Computed values

BiCuO2 [P21/m, no. 11]
functional: rev-vdW-DF2
density: 7.71 g/cm³
energy above competing phases: 15 meV/atom

ordered Mg0.75Zn0.25Se [Pmn21, no. 31], temperature: 300
functional: r²SCAN+rVV10
lattice thermal conductivity along c at 300 K by the Boltzmann equation in r2SCAN: 11.87 W/(m K)

YCu2ScTe4 [P2/m]
functional: r²SCAN
density: 5.86 g/cm³
energy above competing phases: 27 meV/atom
cohesive energy: 4.11 eV/atom

Te2SO7 [Pmn21]
functional: r²SCAN+rVV10
calculated excess of a free layer's least direct gap over its band gap: 0.20 eV
depth of a free layer's highest filled level below the vacuum's: 8.55 eV
step in the vacuum level across a free layer: 0.00 eV
calculated excess of a free layer's band gap over the crystal's: -0.05 eV
net moment of a free layer: 0 μB per nm²

Ba2TiS4 [Pnma, no. 62]
functional: r²SCAN+rVV10 with the gap of HSE06, with independent particles
highest principal long-wave refractive index: 2.38
energy of the single oscillator that stands for its dispersion: 5.7 eV

V3Sn(100) surface [Pm-3n, no. 223]
functional: r²SCAN
surface energy: 1.9 J/m2

MgTi2O4 [Cmcm, no. 63]
functional: r²SCAN+rVV10
formation energy: -3.1 eV/atom

AlTe [P63/mmc, no. 194]
functional: HSE06+D3
magnetic moment: 0.0 μB/atom

Sc2Ge2O7 [P21/c, no. 14]
functional: r²SCAN
volume: 12 Å³/atom

As10Se3 [R-3m]
functional: r²SCAN+D4
density: 5.55 g/cm³
energy above competing phases: 20 meV/atom
states at Fermi level: 0.10 per eV per atom

BaZnOS [Cmcm, no. 63]
functional: BSE on r²SCAN
linear dichroism of the S K edge: 0.32 Mb
depth of the S K edge's first peak under the conduction band by the Bethe-Salpeter equation: -0.6 eV

Al2Te4O11 [P21/c, no. 14]
functional: r²SCANh
volume: 14 Å³/atom

calcium ferrite-type SrIn2O4
functional: first-order quasi-harmonic phonons in HSE06 (with r²SCAN's k-mesh correction)
highest thermal expansion in any direction at 300 K by HSE06: 12.7 10⁻⁶/K

SrCu2 [P6/mmm, no. 191], spin-orbit: if heavy
functional: r²SCAN
resistivity at 300 K of a square wire 8 nm wide in r2SCAN, with any correction for spin-orbit coupling: 16.8 μΩ cm

HoBiS3 [R3c, no. 161]
functional: HSE06
lattice thermal conductivity in its best direction at 300 K by the Boltzmann equation in HSE06: 1.67 W/(m K)

Bi4MgO9 [P2/c], temperature: 300
functional: Boltzmann equation in PET-MAD, on a structure that the potential relaxed and DFT didn't
mean lattice thermal conductivity at 300 K by the Boltzmann equation in a learned potential: 1.09 W/(m K)
lattice thermal conductivity in its best direction at 300 K by the Boltzmann equation in a learned potential: 1.25 W/(m K)
lattice thermal conductivity in its worst direction at 300 K by the Boltzmann equation in a learned potential: 0.88 W/(m K)
ratio of the best direction's lattice thermal conductivity to the worst's at 300 K by the Boltzmann equation in a learned potential: 1.42
mean lattice thermal conductivity with one isotope of each element at 300 K by the Boltzmann equation in a learned potential: 1.09 W/(m K)
mean width of the phonons, as a share of their frequency, at 300 K by the Boltzmann equation in a learned potential: 6.32 %

Ba3Au2Sn3(130) surface [Cmcm, no. 63]
functional: GGA-PBEsol
surface energy: 0.6 J/m2

Li2MgCl4 [Imma, no. 74]
functional: HSE06
magnetic moment: 0.0 μB/atom

double perovskite Sr2AlTaO6
functional: r²SCAN0
calculated least direct gap: 6.42 eV
calculated band gap with spin-orbit coupling: 6.32 eV
density: 6.85 g/cm³
energy above competing phases: -59 meV/atom

KZn4SbO7 [P63mc, no. 186]
functional: r²SCAN
shear modulus: 52 GPa
Young's modulus: 139 GPa

In2AlSb3 [I-4m2]
functional: r²SCAN
bulk modulus: 48 GPa

chalcopyrite CuGaTe2
functional: HSE06 with spin-orbit coupling where it matters, over all directions
electron effective mass: 0.13 m_e

PtAs [P-3m1, no. 164]
functional: G₀W₀@HSE06 with spin-orbit coupling
inversion energy by G0W0 (negative if inverted): -3.62 eV
margin of the class by G0W0: 0.15 eV

CuFeCr4Se8 [F-43m, no. 216]
functional: r²SCAN
volume: 20 Å³/atom

chalcopyrite MgGeP2
functional: phonons at Γ and the response to a field (r²SCAN)
static permittivity, as AMSET was given it: 10.6
polar phonon's effective energy: 49 meV

Zn2AlO2N [Cmc21, no. 36]
functional: the Bethe-Salpeter equation for an X-ray absorption spectrum (on r²SCAN's bands)
cross-section at the first peak of the N K edge by the Bethe-Salpeter equation: 1.48 Mb

ZrGeO4 [I41/a, no. 88]
functional: r²SCAN
remark: without LO-TO splitting
highest zone-center phonon: 794 cm-1
experimental value: highest zone-centre phonon = 802 cm⁻¹ (powder, Raman spectroscopy)

La3Ni2Ga3 [Cmcm, no. 63]
functional: r²SCAN
volume: 22 Å³/atom

ZnAlPS [Pmn21, no. 31]
functional: HSE06
volume: 20 Å³/atom

Ho2MgSn2 [P4/mbm, no. 127]
functional: r²SCAN+rVV10
bulk modulus: 70 GPa

Ba3V4O13 [C2/c, no. 15]
functional: r²SCAN+U
shear modulus: 15 GPa
Young's modulus: 41 GPa

MnGa2O2F4 [P42/mnm, no. 136]
functional: r²SCAN
largest atomic moment: 4.07 μB
magnetisation: 0.00 T
lead of parallel spins over the best other order: -2 meV per magnetic atom